We ran mBEEF on Ca₂SrO₃ [P3̄m1, no. 164] and found that its formation energy is -3.11 eV/atom. We ran SG4 on Pt₅Ag₄ [I4/mmm, no. 139] and found that its formation energy is 0.04 eV/atom. We ran LDA on ordered Hf₀.₅Ti₁.₅Ga [P3̄m1, no. 164] (remark: doubtful: it includes the strain energy of another functional's geometry) and found that its formation energy is -0.45 eV/atom. We ran BLYP on BeCdSe₂ [Pmn2₁, no. 31] and found that its formation energy is -0.72 eV/atom. When VTiCN [R3̄m, no. 166] is calculated with r2SCAN, the formation energy is -1.21 eV/atom. When Rb₂Mg₃SiAs₄ [C222, no. 21] is calculated with r²SCAN+rVV10 (remark: doubtful: it includes the strain energy of another functional's geometry), the formation energy is -0.69 eV/atom. We ran SCAN+rVV10 on Pb2Cd2S3Te [Pm] and found that its formation energy is -0.52 eV/atom. We ran RPA@r²SCAN on Zr₂MoAu [P4/mmm, no. 123] and found that its formation energy is -0.32 eV/atom. When LiZrRuBi [F4̄3m, no. 216] is calculated with HSE06, the formation energy is -0.55 eV/atom. When ZrMnCo₃Cu [R3m, no. 160] is calculated with LDA (remark: doubtful: it includes the strain energy of another functional's geometry), the formation energy is -0.15 eV/atom. When AuGaSe₂ [P1, no. 1] is calculated with rev-vdW-DF2, the formation energy is -0.23 eV/atom. In experiments on RuS2 (Pa-3), the formation enthalpy is -206 kJ/mol. When RuS₂ (ruthenium disulphide) [P4₂/mnm, no. 136] is calculated with HSE06, the formation energy is -0.33 eV/atom. When KPbIrH₆ [F4̄3m, no. 216] is calculated with r2SCAN, the formation energy is -0.21 eV/atom. When La₂Zn₃Al [Cm, no. 8] is calculated with r²SCAN+SOC, the formation energy is -0.44 eV/atom. We ran HSE06 on Cd₆Zn₂SSe₇ [P3m1, no. 156] and found that its formation energy is -0.78 eV/atom. We ran MACE-MPA-0 (machine-learned potential) on BaSrCu₂As₂ [P3̄m1, no. 164] and found that its formation energy is -0.78 eV/atom. When SrCaIr₂Fe₂Ge₄ [C222, no. 21] is calculated with optB86b-vdW (remark: doubtful: it includes the strain energy of another functional's geometry), the formation energy is -0.47 eV/atom. When Li2Al2SeS3 [C2] is calculated with mBEEF, the formation energy is -1.44 eV/atom. We ran WC on Ta₃NbSb₄O₄ [P1, no. 1] and found that its formation energy is -1.18 eV/atom. We ran PET-OMAD-S (machine-learned potential) on ordered GaAs₀.₈Sb₀.₂ [R3m, no. 160] and found that its formation energy is -0.26 eV/atom. When ZnAl2SnBi4 [I-42m] is calculated with LDA (remark: doubtful: it includes the strain energy of another functional's geometry), the formation energy is 0.10 eV/atom. We ran PBEsol on InGaAlBP₄ [I4̄, no. 82] and found that its formation energy is -0.28 eV/atom. When Zr₂Co₂Au [Immm, no. 71] is calculated with r2SCAN, the formation energy is -0.34 eV/atom. We ran optB86b-vdW on CaZn₂Si [R3̄m, no. 166] and found that its formation energy is -0.17 eV/atom. When Zr₂PdN [P6₃/mmc, no. 194] is calculated with MS2, the formation energy is -1.13 eV/atom. When InGa₂NAs₂ [Imm2, no. 44] is calculated with HSE06, the formation energy is -0.14 eV/atom. We ran PBEsol on Hg₃SSe₂ [C2/c, no. 15] and found that its formation energy is -0.14 eV/atom. When FeRu₂Co₃Ga₆ [C2/m, no. 12] is calculated with SOGGA11, the formation energy is -0.23 eV/atom. We ran r²SCAN+rVV10 on ordered MgS₀.₂Te₀.₈ [I4̄, no. 82] and found that its formation energy is -1.15 eV/atom. We ran HSE06 on Ti2TaMo3 [P3m1] (remark: doubtful: it includes the strain energy of another functional's geometry) and found that its formation energy is -0.09 eV/atom. We ran PBEsol on HfV₃C₂N₂ [P3m1, no. 156] and found that its formation energy is -0.71 eV/atom. When HfCu [P4/nmm, no. 129] is calculated with SOGGA, the formation energy is -0.16 eV/atom.